How well do first-principles methods describe KLaGeS4 (P21)?

Band gap
- calculated, GGA-PBE: 2.43 eV
- calculated, HSE06 hybrid DFT: 3.44 eV
- calculated, r2SCAN meta-GGA: 2.84 eV
- calculated, HISS: 3.86 eV
- calculated, r2SCAN+rVV10: 2.73 eV
- measured: 3.34 eV